DFT results

We ran SOGGA on KBaSb (F-43m, #216) (remark: without LO-TO splitting) and found that its highest zone-center phonon is 118 cm-1.
We ran MACE-MPA-0 (machine-learned potential) on KNaNb2O6 (Cm) (remark: doubtful) and found that its lowest optical phonon at the zone centre (negative if imaginary) is 69.16 cm⁻¹.
We ran revPBE0 on Ag2CdSiSTe3 (Cm, #8) and found that its volume is 29.7 Å³/atom.
We ran GW (G0W0@HSE06) on SiSn (I-4, #82) (-1.6% (001) biaxial strain) and found that its calculated band gap is 0.82 eV.
When zinc thiogallate (P-3m1, #164) is calculated with r²SCAN+D3(BJ), the hole mass (harmonic mean over directions) is 0.548 m_e.
When Sc5Ag4In (P4/mmm, #123) (+0.75% (001) biaxial strain) is calculated with WC, the density of states within about 0.2 eV of the Fermi level is 0.883 states/eV per atom.
When Ga4SnSb2Te (Fmm2) (Fmm2 order) is calculated with B1WC (remark: doubtful: it includes the strain energy of another functional's geometry), the energy relative to the I-42m order is 15.73 meV/atom.
When Nb7Cr (I4/mmm, #139) is calculated with GFN1-xTB (tight binding), the shear modulus (Hill average) is 41.08 GPa, the Young's modulus (Hill average) is 110.8 GPa, the elastic constant C11 is 181.8 GPa, the elastic constant C12 is 81.87 GPa, the elastic constant C13 is 100.9 GPa and the elastic constant C33 is 166.8 GPa.
We ran PET-MAD-S 1.6 (machine-learned potential) on ScSnN (P-6m2, #187) and found that its lowest optical phonon at the zone centre (negative if imaginary) is -87.39 cm⁻¹.
When LiAgHgSnS3Te (Cm, #8) is calculated with TPSSh, the calculated band gap is 0.72 eV.
We ran optB88-vdW on Mg5MnS6 (C2/m, #12) (remark: doubtful: it includes the strain energy of another functional's geometry) and found that its formation energy is -1.52 eV/atom.
We ran HSE06 on In6AlPSb6 (Imm2, #44) (remark: doubtful: the gap is so narrow that the bands may be inverted) and found that its hole mass (harmonic mean over directions) is 0.219 m_e.
We ran HSE06+D3(BJ) on WV2SnS8 (P2/m, #10) (remark: doubtful: the cell isn't fully relaxed) and found that its calculated band gap is 0.00 eV.
We ran PBEsol on CrVZrN3 (P3m1, #156) and found that its lowest optical phonon at the zone centre (negative if imaginary) is 142.1 cm⁻¹.
When CoPt2Pd (P4/mmm, #123) (parallel spins) is calculated with PBEsol, the calculated band gap is 0.00 eV.
When CaYCu4 (F-43m, #216) is calculated with PBEsol, the density of states within about 0.2 eV of the Fermi level is 0.603 states/eV per atom, the shear modulus (Hill average) is 34.36 GPa, the Young's modulus (Hill average) is 90.83 GPa, the elastic constant C11 is 125.0 GPa, the elastic constant C12 is 64.79 GPa and the elastic constant C44 is 37.51 GPa.
When famatinite-type In3GaAs4 is calculated with PET-OMat-S+D3(BJ) (machine-learned potential), the volume is 27.1 Å³/atom.
When CoAl2SO8 (Cmmm) is calculated with SevenNet-l3i5 (machine-learned potential), the volume is 8.9 Å³/atom.
When mercurous fluoride (I4/mmm, #139) (P = 1.5 GPa) is calculated with LDA, the volume is 16.5 Å³/atom. As measured, HgF (I4/mmm) at ambient pressure has a volume of 18.25 Å³/atom (diffraction).
We ran PBEsol on bismuth telluride (R-3m, #166) (P = 2 GPa) and found that its volume is 31.1 Å³/atom. Experiment gives Bi2Te3 (R-3m) at ambient pressure a volume of 33.95 Å³/atom (diffraction).
When Pb2SnZrO6 (P4/mmm, #123) (at the lattice parameters of Pb2SnTiO6) is calculated with PBEsol, the calculated smallest direct gap is 2.441 eV.
We ran PBEsol on Au5In2Sn2 (P-3m1, #164) and found that its volume is 21.4 Å³/atom.
When Hg6S2SeTe3 (P3m1, #156) is calculated with Stillinger-Weber (force field) (remark: without LO-TO splitting), the highest zone-center phonon is 325 cm-1.
When NiZnC6N6 (Fm-3m, #225) is calculated with vdW-DF2, the calculated smallest direct gap is 3.592 eV.
We ran EV93 on Pb2CdSnS4 (P4/mmm, #123) and found that its calculated band gap is 0.16 eV.
We ran r²SCAN+D3(BJ) on CHN (I4mm) (at 4 GPa) and found that its volume is 9.9 Å³/atom.
We ran HSE06 on Ba2SrHgO4 (P2/m, #10) and found that its calculated smallest direct gap is 2.627 eV.
We ran rev-vdW-DF2 on orpiment (As2S3) (P21/c) and found that its hole mass (harmonic mean over directions) is 0.757 m_e.
We ran LDA on CS2 (Cmce) (at 3 GPa) and found that its calculated smallest direct gap is 2.201 eV.
When Pt4HgCu5 (P4/mmm, #123) is calculated with PBEsol, the density is 15.70 g/cm³, the mean distance to the nearest neighbour is 2.630 Å, the lattice constant a is 2.783 Å, the lattice constant c is 17.73 Å and the mean distance from the Hg site to its 12 nearest neighbours is 2.787 Å.
We ran HSE06 on Pt4P2O9 (Pnma, #62) and found that its calculated band gap is 1.39 eV.
When YAuOTe (Cmme, #67) is calculated with r²SCANh, the calculated smallest direct gap is 1.254 eV.